First-principles data

- YGdO3 in P3m1: LDA (VWN) maximum local spin moment 6.880 Bohr magnetons
- LiVF4 in P21/c: PBE+U maximum local spin moment 1.910 Bohr magnetons
- RuAg in P-6m2: DFT-PBEsol (remark: doubtful) maximum local spin moment 0.378 Bohr magnetons
- CdCr2S4 thiospinel, spins alternating (001) planes: PBEsol+U maximum local spin moment 2.993 Bohr magnetons [experiment: CdCr2S4 (normal cubic spinel, Fd-3m): ordered moment 3 μB (single crystal, for Cr, 2 K, SQUID magnetometry)]
- LiNbO3-type MnTiO3, -2.25% biaxial strain in the (0001) plane: DFT-PBEsol maximum local spin moment 3.940 Bohr magnetons, ΔE vs. the undeformed cell 10.14 meV/atom, mean in-plane stress (negative in compression) -6.481 GPa [experiment: unstrained MnTiO3 (R3c): ordered moment 3.9 μB (for Mn, 2 K, neutron diffraction)]
- hexagonal BaVSe3, +2% biaxial strain in the (0001) plane, other dimensions held: DFT-PBEsol (remark: doubtful: the k-mesh, or the interpolation on it, may be too coarse) maximum local spin moment 1.032 Bohr magnetons
- Na5CoSO2 in P4/mmm, -1.5% biaxial strain in the (001) plane, other dimensions held: revTPSS maximum local spin moment 1.763 Bohr magnetons
- RbGdPdO3 in C2/m: PBE+U maximum local spin moment 6.840 Bohr magnetons
- TiV2NbO8 in Pm, +2% biaxial strain in the (010) plane: DFT-HSE06 maximum local spin moment 1.667 Bohr magnetons
- HfTi2VO8 in Pmmm, +2% uniaxial strain along [001]: DFT-r2SCAN maximum local spin moment 1.025 Bohr magnetons
- Ba2AsVO6 in Pm, on the lattice of Ba2SbVO6: DFT-r2SCAN (remark: doubtful: the k-mesh, or the interpolation on it, may be too coarse) maximum local spin moment 0.456 Bohr magnetons
- LiPbTiH6 in I-4m2: rSCAN maximum local spin moment 0.491 Bohr magnetons